## MgGeO2 [I4mm]
HSE06+D3(BJ) results
formation energy per atom: -1.84 eV per atom

## Cs2K2Mg4Sb3As [I4mm]
MVS results
calculated energy band gap: 2.02 eV

## krypton (Kr) [Fm-3m, #225], at 8 GPa
BEEF-vdW results
volume per atom: 30.6 Å3/atom

## ScCuPb [P63mc, #186]
DFT (PBEsol) results
elastic stiffness constant C33: 123.3 GPa
elastic stiffness constant C44: 58.98 GPa
ν_VRH: 0.251
longitudinal sound velocity v_l (polycrystalline): 4.147 km/s
polycrystalline transverse sound velocity: 2.391 km/s
Debye temperature (elastic): 293.7 K

## SrPtPb [P63/mmc, #194]
DFT (PBEsol) results
remark: doubtful: it relaxed to a cell whose proportions differ from the given one's by over 8%
DOS within ~0.2 eV of E_F: 0.440 states/eV per atom
energy relative to the P213 phase: -31.89 meV per atom

## A15 chromium metal
rSCAN results
DOS within ~0.2 eV of E_F: 0.567 states/eV per atom

## Ba4Pt [Pm-3m, #221], -0.75% biaxial strain in the (001) plane
r2SCAN+rVV10 results
volume per atom: 50.0 Å3/atom

## TaNb4Mo5 [P4/mmm, #123]
DFT (r2SCAN) results
lattice parameter a: 3.219 angstrom
unit-cell parameter c: 16.11 angstrom
calculated density: 10.27 g cm⁻³
mean nearest-neighbour distance: 2.787 angstrom

## Ca2HgO3 [Immm]
MACE-MPA-0 (machine-learned potential) results
volume per atom: 14.4 Å3/atom

## zinc germanium nitride (ZnGeN2) [R3m, #160]
PBEsol+D3(BJ) results
volume per atom: 11.3 Å3/atom
lab value: ZnGeN2 (Pna21): volume 11.40 Å³/atom (diffraction)

## GaBi3Se2Te4 [Imm2, #44]
PET-MAD-S 1.6 (machine-learned potential) results
volume per atom: 30.5 Å3/atom

## antiperovskite La3InN, +3% biaxial strain in the (001) plane
PET-OMat-S (machine-learned potential) results
remark: without LO-TO splitting
maximum zone-center phonon frequency (no LO-TO splitting): 311 1/cm

## Rb2LaBiTe4 [P2/m, #10], at 1 GPa
DFT (r2SCAN) results
volume per atom: 39.0 Å3/atom

## LiNbO3-type zinc metatitanate [R3c, #161]
GLLB-SC results
calculated min. direct gap: 5.099 eV
lab value: ZnTiO3 (R-3): band gap 3.1 eV

## Ni2InSn [Ama2], at 4 GPa
DFT (PBEsol) results
volume per atom: 15.4 Å3/atom

## InGa3As3Sb [P3m1, #156], on the lattice of InGa3P3Sb
DFT (PBEsol) results
elastic stiffness constant C44: 25.46 GPa
ν_VRH: 0.337
longitudinal sound velocity v_l (polycrystalline): 4.647 km/s
polycrystalline transverse sound velocity: 2.302 km/s
Debye temperature (elastic): 268.8 K